DFT results

LuCuMgTe3 (R3m)
functional: HSE
computed smallest valence-to-conduction band separation at the same k-point: 2.21 eV

Sr2BN2Cl (R-3m)
functional: HSE
computed smallest valence-to-conduction band separation at the same k-point: 4.12 eV

Re$_{3}$S$_{2}$Br$_{5}$ (R3)
functional: r²SCAN
computed smallest valence-to-conduction band separation at the same k-point: 2.22 eV

vanadia (Fdd2)
functional: HSE
computed smallest valence-to-conduction band separation at the same k-point: 4.29 eV
experiment: V2O5 (Pmmn): smallest direct gap 2.3 eV (powder, diffuse reflectance)